First-principles data

Crystal & Symmetry & Case & Functional & Remark & Result & expt. \\
\hline
orthorhombic Sr₂Sb₂O₇ & Imma & neutral Sb vacancy (site 1 of 2), 44-atom simulation cell & r2SCAN & doubtful: two programs disagree under PBEsol & largest spin moment on one atom 0.928 μB & - \\
tusionite (MnB₂SnO₆) & - & - & LDA & - & largest spin moment on one atom 4.810 μB & - \\
pyrochlore Gd₂Ti₂O₇ & - & - & AM05+U & - & largest spin moment on one atom 6.858 μB & ordered moment = 7 μB (pyrochlore, polycrystal, for Gd, 0.8 K, on the ordered three quarters of Gd spins, intermediate phase, 160Gd-enriched, polarised neutron diffraction) \\
tetragonal PuOBr & P4/nmm & (100) facet, film thickness 10.1 Å & HSE06 & - & largest spin moment on one atom 4.354 μB & - \\
monoclinic scandium indium chromium fluoride ScInCrF₆ & C2 & (100) facet, film thickness 11.6 Å & r2SCAN & - & largest spin moment on one atom 3.226 μB & - \\
monoclinic intermetallic FeIr₂Ni₈ & C2/m & (001) facet, film thickness 10.9 Å & HSE06 & - & largest spin moment on one atom 3.468 μB & - \\
triclinic Mn₂CuAs₂O₈ & P-1 & (001) facet, film thickness 12.3 Å & HSE12 & - & largest spin moment on one atom 4.376 μB & - \\
Y3ScO6 & R-3 & Mo substituting for Y, 1 in 12 & PBEsol & doubtful: two programs disagree under PBEsol & largest spin moment on one atom 1.823 μB & - \\
tetragonal vanadium molybdenum oxide VMoO₅ & P4/n & - & r2SCAN & - & largest spin moment on one atom 0.727 μB & ordered moment = 0.41 μB (for V, 2 K, neutron powder diffraction) \\
trigonal Co₇Ge₃Si & P3m1 & Cu at the Co position (next to 6 Co, 2 Ge and 3 Si), 1/21 substitution & r²SCAN+rVV10 & - & largest spin moment on one atom 1.808 μB & - \\
CrGe2F6 & P-1 & sheet, 2 layers & LDA+U & - & largest spin moment on one atom 3.120 μB & - \\
SrPuO4 & R-3m & - & LDA+U & - & largest spin moment on one atom 2.496 μB & - \\
tetragonal indium copper iron selenide InCuFe₂Se₄ & I-42m & - & r²SCAN+rVV10 & - & largest spin moment on one atom 3.336 μB & - \\
monoclinic Cu₂MgZnP₄O₁₄ & C2 & - & PBEsol & doubtful: two programs disagree under PBEsol & largest spin moment on one atom 0.662 μB; energy of mixing from CuZnP2O7 and CuMgP2O7 in the C2/c structure -0.692 meV/atom & - \\
KMnVF6 & P312 & - & r²SCAN+rVV10 & - & largest spin moment on one atom 4.410 μB & - \\
Ga2MnWO8 & Cmmm & - & r2SCAN & - & largest spin moment on one atom 2.602 μB & - \\
tetragonal SrCu₂B₂O₆ & I4/mcm & - & r2SCAN & not the ground state & largest spin moment on one atom 0.671 μB & - \\
monoclinic potassium magnesium copper sulfide KMgCuS₂ & P2/c & neutral Mg vacancy, 40-atom simulation cell & r2SCAN & - & largest spin moment on one atom 0.297 μB & - \\
GdTe2 & P4/nmm & (100) surface, 8.8 Å film & HSE06 & - & largest spin moment on one atom 7.082 μB & - \\
Na3Ca2TaO6 & Fddd & Cl substituting for O (site 1 of 2), 1 in 12 & r²SCAN+rVV10 & doubtful: differences from other cells or methods may come from unequal k-meshes, smearings or other settings & largest spin moment on one atom 0.420 μB & - \\
delafossite LaCuO₂ & R-3m & vanadium at the Cu position, 1/8 substitution & PBEsol+SOC & doubtful: differences from other cells or methods may come from unequal k-meshes, smearings or other settings & largest spin moment on one atom 1.789 μB & - \\
monoclinic SrVSi₂O₇ & P2₁/m & Nb at the vanadium position, 1/4 substitution & HSE06 & - & largest spin moment on one atom 0.793 μB & - \\
cubic CaSiO₃ perovskite & Pm-3m & W at the Si position, 1/8 substitution & HSE06 & doubtful: differences from other cells or methods may come from unequal k-meshes, smearings or other settings & largest spin moment on one atom 1.464 μB & - \\
monoclinic VPt₃S₃Se₅ & Cm & free-standing 2D crystal, 2-layer & r2SCAN & - & largest spin moment on one atom 1.273 μB & - \\